formula; symmetry; case; observed; method; result
hexagonal CaTa4O11; P6_322, No. 182; vanadium incorporated on the tantalum sublattice (site 2 of 2), substituted fraction x = 1/8; undoped CaTa4O11 (P6322): band gap = 4.4 eV (powder); HSE06; "calculated width of the largest electronic gap close to EF 3.737 eV; calculated E_LUMO − E_HOMO 3.737 eV"
(010) orthorhombic MgNiSi surface; Pnma, No. 62; film thickness 11.9 Å; -; r2SCAN+rVV10; electron work function 4.53 eV
(110) tetragonal AuGeP2 surface; I-42d, No. 122; film thickness 3.9 Å; -; r2SCAN; electron work function 5.22 eV
cubic BaCaZnIn; F-43m, No. 216; neutral vacant zinc site, 32-atom supercell; -; r2SCAN; average DOS within approximately ±0.4 eV of the Fermi level 0.720 states/eV per atom
SrHOBr; P63mc; (11-20) surface, 8.3 Å film; -; SevenNet-0 (machine-learned potential); surface energy γ 0.36 J m⁻²
RuCuCo2Al4; I4/mmm; -; -; PBEsol; average DOS within approximately ±0.4 eV of the Fermi level 0.407 states/eV per atom
211 MAX phase Nb2AlC; -; bromine incorporated on the carbon sublattice, substituted fraction x = 1/8; -; r2SCAN; average DOS within approximately ±0.4 eV of the Fermi level 0.370 states/eV per atom
Ti2TaSn; P42/mmc; Hf substituting for Ti, 1 in 16; -; r2SCAN; energy of substitution 0.18 eV
scheelite-type CaMoO4; I41/a; (101) surface, 14.2 Å film; bulk CaMoO4 (I41/a): band gap = 3.87 eV (powder, optical band gap); HSE06; calculated Eg (direct) 5.227 eV
VMo5; Cmmm; (100) surface, 6.6 Å film; -; PET-OMat-S (machine-learned potential); surface energy γ 2.86 J m⁻²
(11-20) trigonal Hf2NiCu3Al2 surface; P3m1, No. 156; film thickness 4.1 Å; -; r2SCAN; calculated energy gap 0.00 eV
(11-20) hexagonal SrAuP surface; P-6m2, No. 187; film thickness 4.3 Å; -; LDA; ionization potential (IP) 3.19 eV
tetragonal Ba3Au4Al4; I-42m, No. 121; strontium incorporated on the barium sublattice, substituted fraction x = 1/9; -; PBEsol; "a 8.114 angstrom; lattice parameter c 8.123 angstrom; average distance from the impurity site to the 8 nearest atoms 3.301 angstrom; volumetric strain based on volume per atom -0.611 %"
(010) monoclinic Sn3Ge2Si surface; Cm, No. 8; H-capped slab of thickness 8.6 Å; -; mBEEF; conduction band minimum below the vacuum level 3.75 eV
(110) monoclinic LaPtGeSi surface; P2_1/m, No. 11; film thickness 9.0 Å; -; HSE06; average DOS within approximately ±0.2 eV of the Fermi level 0.363 states/eV per atom
orthorhombic Ga3Al2P4Sb; Imm2, No. 44; neutral phosphorus-on-gallium antisite defect (site 1 of 3), relative to the pure elements, supercell of 50 atoms; -; HSE06; formation enthalpy 3.16 eV